Computed values

| formula | symmetry | case | theory | remark | result | experiment |
|---|---|---|---|---|---|---|
| CdSnSe₂ | #2 | neutral Hᵢ, 24-atom cell, μi = μi(pure element) | PET-MAD-S 1.6+D3(BJ) (machine-learned potential) | - | defect formation enthalpy ΔHf 1.25 eV | - |
| PtCoGe | #156 | - | hybrid DFT (HSE06) | doubtful: it includes the strain energy of another functional's geometry | ΔHf -0.22 eV per atom | - |
| SrZrPt₂(110) surface | #123 | film thickness 9.6 Å | DFT (r2SCAN) | - | theoretical VBM–CBM gap 0.00 eV | - |
| Cd6HgSeTe6 | R3m | Br substituting for Te (site 4 of 6), 1 in 18 | hybrid DFT (HSE06) | doubtful: the k-mesh, or the interpolation on it, may be too coarse | theoretical max. energy gap near EF 0.754 eV | - |
| Ti₃NbC₂N₂ | #6 | - | r2SCAN+SOC | - | DOS within ~0.4 eV of EF 0.348 states/eV per atom | - |
| Hg₂Al₃GaSe₄Te₄ | #5 | - | DFT (r2SCAN) | - | ΔHf -0.60 eV per atom | - |
| Sr₃Pt₄Ge₂ | #12 | - | DFT (PBEsol) | - | DOS within ~0.4 eV of EF 0.427 states/eV per atom | - |
| Zr₄InC₂S | #187 | - | DFT (r2SCAN) | - | atomic volume 17.0 Å³/atom | - |
| Pt₁₆Au₂Ag₉ | #44 | dopants close together | HISS | - | DOS within ~0.4 eV of EF 0.492 states/eV per atom | - |
| Ca₃PdGe₃ | #63 | - | r2SCAN+D3(BJ) | - | DOS within ~0.4 eV of EF 0.349 states/eV per atom | - |
| CaZrV₂O₈ | #119 | - | BEEF-vdW | - | shear modulus (VRH average) 50.22 GPa; VRH-averaged elastic modulus E 132.9 GPa; C11 220.9 GPa; C12 46.63 GPa; C13 79.11 GPa; C33 302.9 GPa | - |
| Au₃Sb₂(010) surface | #55 | film thickness 8.4 Å | MVS | - | DOS within ~0.2 eV of EF 0.367 states/eV per atom | - |
| NbMoTi₂O₈ | #21 | - | LAK | - | DOS within ~0.4 eV of EF 0.187 states/eV per atom; spin polarisation near the Fermi level 77.35 %; largest atomic spin magnetic moment 2.277 Bohr magnetons | - |
| Mg₃N₂(101̄0) surface | #194 | film thickness 6.0 Å | HSE12 | - | theoretical VBM–CBM gap 1.67 eV | bulk Mg3N2 (anti-bixbyite, Ia-3): band gap 2.8 eV |
| AgCNS | Pnnm | Se substituting for S, 12.5% Se | hybrid DFT (HSE06) | - | theoretical max. energy gap near EF 3.336 eV; theoretical electronic gap between occupied and empty levels 3.336 eV | AgCNS (C2/c): band gap 3.4 eV (powder, nanostructure, diffuse reflectance) |
| Y3Cu4Si2 | C2/m | neutral Y vacancy (site 2 of 2), 27-atom cell | DFT (r2SCAN) | - | DOS within ~0.4 eV of EF 0.464 states/eV per atom | - |